Computed values

[DFT (LDA)] intermetallic Ni₃Sn₂Bi₂ (C2/m, no. 12), +1.5% isotropic strain within the (001) plane: density of states within about 0.2 eV of the Fermi energy = 0.465 states/eV per atom, strain energy = 4.061 meV/atom, direction-averaged in-plane stress σip (positive for tension) = 2.214 GPa
[DFT (LDA)] CoPd2Si6 (I4/mmm): theoretical band gap Eg = 0.00 eV
[optB88-vdW] ordered Hf₀.₅Ti₀.₅O₂ (P2₁/c, no. 14): theoretical band gap Eg = 2.15 eV; vs measured: Hf0.5Ti0.5O2 (orthorhombic, Pbcn): optical gap 3.42 eV (film, as deposited, indirect allowed transition, XPS Hf:Ti 0.48:0.52, optical absorption)
[DFT-PBE] In₂AlN₃ (indium aluminum nitride) (Cmc2₁, no. 36): theoretical band gap Eg = 0.98 eV
[PBE+D3(BJ)] S3 Se3 Sn2 Ti1 (P3m1, no. 156) (remark: doubtful): unit-cell edge length c = 17.52 Å
[PET-MAD-S 1.6 (machine-learned potential)] monoclinic zirconium dioxide, -0.8% isotropic strain within the (100) plane: volume = 11.7 A^3/atom; vs measured: unstrained ZrO2 (P21/c): volume 11.70 Å³/atom (diffraction)
[PBE+D3(BJ)] 6H-cadmium iodide (P-3m1, no. 164): a = 4.241 Å, unit-cell edge length c = 20.50 Å, mass per unit volume = 5.712 g/cm³, average nearest-neighbor distance = 2.998 Å, shortest Cd nearest-neighbour distance = 2.998 Å, longest Cd bond length in the first coordination shell = 2.998 Å; vs measured: a = 4.24, c = 20.52 Å (P-3m1 polytype with c = 20.52 A); CdI2 (phase not stated): density 5.7 g/cm³ (298 K)
[GFN1-xTB (tight binding)] Ga4Al4P3As5 (Pm), +0.8% uniaxial strain along [010]: strain energy = 0.403 meV/atom, σ (uniaxial, tension positive) = 0.716 GPa